First-principles data

barium zinc oxide (Cmcm), (001)-plane biaxial strain: -1.5%; DFT (PBEsol); atomic volume 15.0 Å3/atom; vs experiment: unstrained BaZnO2 (P3121): volume = 17.00 Å³/atom (diffraction)
Fr$_3$TeS (P$\bar{6}$); hybrid DFT (HSE06); computed E$_g$ 2.23 eV
In$_2$Ni$_3$Ge (P6/mmm), with the lattice vectors of Ni$_3$In$_2$Sn; DFT (r2SCAN); magnetization M 0.11 μB per atom
In$_2$NaKBr$_4$ (P2/m); DFT (LDA); formation energy from the elements -1.44 eV/atom